Computed values

ZnMg3O4 in Cmmm, +1% biaxial strain parallel to (001) by r2SCAN → atomic volume 9.5 Å³/atom
AuBa4 in Pm-3m by PBEsol → wavenumber of the lowest-lying optical phonon at the Brillouin zone centre (negative if imaginary) 35.82 1/cm
Ga2PSb in C2/m by PBEsol → E_form -0.04 eV per atom
MgCd3S2Te2 in Amm2 by PET-MAD-S 1.6 (machine-learned potential) → G_Hill 15.29 GPa, aggregate Young's modulus Y (VRH) 41.34 GPa, ω_max(Γ) of the simulation cell 308.0 1/cm, Poisson's ratio from the Hill-averaged bulk and shear moduli 0.352, longitudinal acoustic velocity (polycrystalline average) 3.732 km/s, polycrystalline transverse sound velocity 1.785 km/s
Al2InSc2N5 in R-3m by TASK → calculated energy band gap 1.71 eV
Zn3HgTe2S2 in Cm by PBEsol (remark: doubtful: the gap is so narrow that the bands may be inverted) → orientationally averaged effective hole mass (harmonic average) 0.155 m_0
Sn5Ge4Pb3 in Cm by PET-OMat-S (machine-learned potential) → E_form 0.15 eV per atom
Zn5MgNi in P4/mmm by r2SCAN → crystallographic density Dx 6.425 g/cm³, average nearest-neighbor distance 2.520 angstrom, a 4.106 angstrom, cell length c 6.283 angstrom, average of the 12 shortest interatomic distances from the Mg site 2.815 angstrom
LuTaSe4 in P2/c, -1% uniaxial strain along [010] by HSE06 → wavenumber of the lowest-lying optical phonon at the Brillouin zone centre (negative if imaginary) 50.45 1/cm
Cs2PbZnF6 in Fm-3m, on the lattice of Rb2PbZnF6 by PBEsol → total (electronic + ionic) dielectric constant 11.4
Cd2CoO3 in Cc by PBEsol (remark: not the ground state) → N(E) within ~0.4 eV of EF 0.462 states/eV per atom, spin polarisation of the electronic states near the Fermi level -84.40 %, largest atomic spin magnetic moment 2.454 μB
Ta2Cr2C3 in C2/m, +1% biaxial strain parallel to (010) by HSE06 → atomic volume 10.8 Å³/atom
SnMgTe2 in R-3m, P = 2 GPa by HSE06 → atomic volume 28.1 Å³/atom
SnZnCdSe4 in I-4 by PBEsol+SOC → calculated smallest direct gap 0.697 eV
La2MgSr in Pmm2 by r2SCAN → E_form 0.04 eV per atom
In2NiZr6 in P-62m by PBEsol → bulk elastic modulus 109 GPa
InTl4Br3I2 in C2/m by r2SCAN+SOC → E_form -0.85 eV per atom
AgMnO2 in C2/m, -1% biaxial strain in the (100) plane by HISS (remark: not the ground state) → calculated energy band gap 2.80 eV [experimental value: unstrained AgMnO2 (C2/m): band gap 1.43 eV (powder, indirect optical transition)]
Bi2MgTe4 in R-3m, +3.6% [0001]/[1-100] shear strain by GFN1-xTB (tight binding) → wavenumber of the lowest-lying optical phonon at the Brillouin zone centre (negative if imaginary) 24.11 1/cm
HfTeSe in C2/m, +0.75% biaxial strain parallel to (100) by rVV10 → atomic volume 29.1 Å³/atom
akimotoite (MgSiO3) in R-3, -1.5% uniaxial strain along [1-100] by M06 → calculated energy band gap 9.30 eV [experimental value: unstrained MgSiO3 (enstatite, Pbca): band gap 8.8 eV (300 K, normal-incidence specular reflectance)]
Ti2N2O in Cmc2_1 by PBEsol → calculated smallest direct gap 2.187 eV
Ti2Nb3 in R-3m by HSE06 → N(E) within ~0.2 eV of EF 1.112 states/eV per atom
Ni8Nb in I4/mmm by PBEsol+SOC → N(E) within ~0.2 eV of EF 1.306 states/eV per atom, largest atomic spin magnetic moment 0.135 μB, largest single-atom μ_orb (magnitude) 0.010 μB
MgHg6Se5Te2 in R3m by PBEsol → atomic volume 30.1 Å³/atom
InCuPtSc in F-43m, lattice fixed to that of ScPtPdIn by MACE-MPA-0 (machine-learned potential) (remark: without LO-TO splitting) → ω_max(Γ) 185 1/cm
H6O2ICl in R3m, -2% biaxial strain in the (0001) plane by HSE12s → calculated energy band gap 5.61 eV
PoSe2 in C2/m by RPA@r2SCAN → E_form -0.06 eV per atom
HgZn3SeS3 in Pmm2 by r2SCAN → calculated energy band gap 1.43 eV
Ti2CN in Pnnm by HSE06 → N(E) within ~0.2 eV of EF 0.249 states/eV per atom
SnTaBa2O6 in P4/mmm, -1.5% [110] uniaxial strain by r2SCAN → calculated energy band gap 0.00 eV
Ga3InTe2Se2 in R3m, +0.5% biaxial strain parallel to (0001) by HSE06+D3(BJ) → calculated smallest direct gap 0.733 eV, E_strained − E_unstrained 0.415 meV atom⁻¹, ⟨σ∥⟩ (tension positive) 0.485 GPa